At the DFT-PBEsol level, Hf3ZrBi2P2 (space group P3m1) shows a bulk modulus B of 121 GPa.

According to DFT-r2SCAN, Al has a bulk modulus B of 93 GPa. As measured, Al (Fm-3m) has a bulk modulus of 72 GPa (approximate value).

At the DFT-PBEsol level, RuCo2Pt5Ni2 (space group P2/m) shows a bulk modulus B of 262 GPa.

At the DFT-r2SCAN level, BaWPO6 (space group P312) shows a bulk modulus B of 119 GPa.

According to DFT-PBEsol, NbAu (space group Pnma) has a bulk modulus B of 199 GPa.

At the DFT-HSE06 level, tetragonal LaVO4 (space group I41/amd) shows a bulk modulus B of 113 GPa. Experiment gives LaVO4 (I41/amd) a bulk modulus of 93 GPa (nanostructure, high-pressure XRD).

At the MACE-MPA-0 (machine-learned potential) level, EuIn2 (space group Imma) (keeping the EuCd2 lattice) (remark: doubtful: it relaxed to a cell whose proportions differ from the given one's by over 8%) shows a bulk modulus B of 40 GPa.

According to PET-OMAD-S (machine-learned potential), BaCaCdSb2 (space group Cmc2_1) has a bulk modulus B of 35 GPa.

According to PET-OMat-S (machine-learned potential), LuMnOTe2 (space group C2/m) has a bulk modulus B of 52 GPa.

According to DFT-r2SCAN, Ti2Al3Ir3 (space group R-3m) has a bulk modulus B of 191 GPa.

At the DFT-r2SCAN level, LaPdAs (space group P-6m2) shows a bulk modulus B of 99 GPa.

At the DFT-r2SCAN level, Nb2Ir3Ru3 (space group P-3m1) shows a bulk modulus B of 310 GPa.